AgAlGeSe₄ (I-4, no. 82) / LDA / volume 23.5 Å³/atom
MgPb₅SSe₅ (P2/m, no. 10) / LDA / volume 25.6 Å³/atom
AgHg₂AlTe₄ (I-42m, no. 121) / r2SCAN0 / volume 32.5 Å³/atom
Ni4GeSi (P4mm) / vdW-DF3-opt2 / density of states within about 0.2 eV of the Fermi level 0.253 states/eV per atom
Ti3IrGa5 (P-62m) / optB88-vdW / volume 16.2 Å³/atom
Ti₄SnS₅Se₅ (P3m1, no. 156) / rVV10 / density of states within about 0.4 eV of the Fermi level 0.362 states/eV per atom / shear modulus (Hill average) 21.39 GPa / Young's modulus (Hill average) 53.95 GPa / elastic constant C11 114.1 GPa / elastic constant C12 28.74 GPa / elastic constant C13 15.63 GPa
V₈N (Fm-3m, no. 225) / r²SCAN / lowest optical phonon at the zone centre (negative if imaginary) -97.55 cm⁻¹
ZrZnPb2 (P4/mmm), at 1.5 GPa / GGA-PBEsol (remark: doubtful) / mean Fermi velocity 5.738 10⁵ m/s
O1-NiO₂ (P-3m1, no. 164), uniaxial [1-100] strain of +1.5% / r2SCAN+rVV10 / calculated smallest direct gap 1.319 eV
BeZn₂Te₃ (Cmc2₁, no. 36) / GGA-PBEsol / lowest optical phonon at the zone centre (negative if imaginary) 46.12 cm⁻¹
Ba₄SeSH₄ (Cmmm, no. 65) / HSE / volume 23.5 Å³/atom
ordered Ga₀.₅Al₀.₅P₀.₂₅Sb₀.₇₅ (R3m, no. 160) / r²SCAN / formation energy -0.27 eV/atom
La3RuZn2 (P4/mmm) / rev-vdW-DF2 / formation energy -0.22 eV/atom
LaGa₆Al (P4/mmm, no. 123) / WC / formation energy -0.32 eV/atom
half-Heusler ZrCoAs / LDA / lowest optical phonon at the zone centre (negative if imaginary) 229.5 cm⁻¹
CsLaSe₂O₈ (P-3m1, no. 164) / BEEF-vdW / mean electron effective mass 0.93 m_e
CdO (R3m, no. 160), uniaxial [0001] strain of -2% / r²SCAN / volume 16.2 Å³/atom; vs experimental value: unstrained CdO (Fm-3m): volume = 12.95 Å³/atom (diffraction)
Pb3SiGe4 (Amm2) / N12 / volume 29.0 Å³/atom
AlB2N3 (Imm2), at 8 GPa / WC / calculated smallest direct gap 3.233 eV
rocksaline MgMoN₂, uniaxial [0001] strain of -1% / r²SCAN / volume 9.6 Å³/atom; vs experimental value: unstrained MgMoN2 (P63/mmc): volume = 9.68 Å³/atom (298 K, diffraction)
H4PbNCl3 (R3), at 4 GPa / PET-MAD-S 1.6 (machine-learned potential) / volume 17.4 Å³/atom
Sc₂CuAuC (P4/mmm, no. 123), external pressure of 4 GPa / PET-OMat-S (machine-learned potential) / lowest optical phonon at the zone centre (negative if imaginary) 59.31 cm⁻¹
Al₅P₃O₃ (Pmm2, no. 25) / r²SCAN / mean electron effective mass 0.40 m_e
ScGa₄AlSb₆ (P3m1, no. 156) / GGA-PBEsol (remark: without LO-TO splitting) / highest zone-center phonon frequency 317 cm-1
Mg₂GeO₄ (Imma, no. 74) / GGA-PBEsol / lowest optical phonon at the zone centre (negative if imaginary) 149.9 cm⁻¹ / mean electronic relative permittivity 3.440 / mean lattice thermal conductivity at 300 K 18.43 W/(m K) / mean lattice thermal conductivity at 300 K with a single isotope of each element 18.84 W/(m K) / long-wavelength refractive index (mean over directions) 1.855; vs experimental value: Mg2GeO4 (spinel, Fd-3m): refractive index = 1.768 (at 589 nm)
scheelite-type NaBiW₂O₈ (I-4, no. 82) / HSE06+BSE / binding energy of the lowest direct exciton 0.877 eV / energy of the lowest bright exciton 3.981 eV / refractive index at 589 nm with excitons 2.284
chalcopyrite CdSnP2 (I-42d) / TASK / calculated band gap 1.39 eV; vs experimental value: band gap = 1.17 eV (chalcopyrite, direct, lowest interband transition A)
TaNb₃TiN₅ (P3m1, no. 156) / r²SCAN / resistivity from phonons at 300 K (in the basal plane) 42.31 μΩ cm / resistivity from phonons at 300 K (along c) 152.6 μΩ cm / electron-phonon coupling constant λ 0.410 / electrons' mean free path at 300 K 8.769 nm
InGa5As6 (P3m1) / PET-OMat-S+D3(BJ) (machine-learned potential) / lowest optical phonon at the zone centre (negative if imaginary) 31.48 cm⁻¹ / mean lattice thermal conductivity at 300 K 13.57 W/(m K) / lattice thermal conductivity across the c axis at 300 K 15.66 W/(m K) / lattice thermal conductivity along the c axis at 300 K 9.408 W/(m K) / mean lattice thermal conductivity at 300 K with a single isotope of each element 13.71 W/(m K)
ordered In₀.₅GaAl₀.₅NP (Pm, no. 6) / MS1 / calculated band gap 0.00 eV
ZnSnF₆ (R-3, no. 148) / r²SCAN / lowest optical phonon at the zone centre (negative if imaginary) 121.5 cm⁻¹ / mean electronic relative permittivity 2.254 / long-wavelength refractive index (mean over directions) 1.501 / birefringence (extraordinary less ordinary index) 0.013
ordered Ba₀.₇₅Sr₀.₂₅GaSi (P-6m2, no. 187), uniaxial [0001] strain of -0.75% / r²SCAN / calculated band gap 0.00 eV